Simulation summary

PBE0@PBE run on hexagonal Ge2Sb2Te5 (space group P-3m1) (remark: doubtful: the k-points may have missed a band edge, or a crossing of bands) finished: calculated band gap = 1.00 eV; vs lab value: optical gap = 0.5 eV (hexagonal)
MS2 run on willemite-II Si3N4 (space group I-43d), at 2 GPa finished: calculated band gap = 4.53 eV; vs lab value: Si3N4 (amorphous) at ambient pressure: band gap = 5.0 eV (stoichiometric)
TASK run on K2NiO2 (space group I4/mmm) finished: calculated band gap = 1.64 eV
DFT (PBE) run on ordered MoS0.25Se1.75 (space group Pm) finished: calculated band gap = 0.72 eV
DFT (PBE) run on VNbO4 (space group Cmmm), -1% biaxial strain in the (100) plane finished: calculated band gap = 0.00 eV
PBE+D3(BJ) run on Ag2In2SeTe3 (space group Amm2) finished: calculated band gap = 0.00 eV
DFT (LDA) run on V2CN (space group P4/mmm), -0.8% biaxial strain in the (110) plane finished: calculated band gap = 0.00 eV
HSE06@PBE run on WO3 (space group Pm-3m), +0.75% biaxial strain in the (001) plane finished: calculated band gap = 2.14 eV; vs lab value: WO3 (P21/c): band gap = 2.7 eV (n-type)
DFT (PBEsol) run on cubic SrTiO3 finished: calculated band gap = 1.79 eV; vs lab value: band gap = 3.25 eV (perovskite, indirect)
hybrid DFT (HSE06) run on NaY2FeO6 (space group R-3), +3% uniaxial strain along [0001], other dimensions held finished: calculated band gap = 2.80 eV
DFT (PBE) run on B2 RuAl, +1.2% uniaxial strain along [001] finished: calculated band gap = 0.00 eV; vs lab value: unstrained RuAl (Pm-3m): band gap = 0 eV (metallic, no gap)
GW (G0W0 from PBE) run on MgO (space group Fm-3m), +1.5% biaxial strain in the (111) plane finished: calculated band gap = 6.81 eV; vs lab value: unstrained MgO (rock salt, Fm-3m): band gap = 7.7 eV
revPBE run on AlYO3 (space group P3m1), at 6 GPa finished: calculated band gap = 3.00 eV
DFT (LDA) run on InAlAsBi (space group P3m1) finished: calculated band gap = 0.00 eV
PBE0@PBE run on Na2H2SbBr (space group Pm) finished: calculated band gap = 1.71 eV
DFT (PBE) run on HfSiO4 (space group Cmmm), +3% shear strain between [010] and [100] finished: calculated band gap = 1.96 eV; vs lab value: unstrained HfSiO4 (amorphous): band gap = 6.0 eV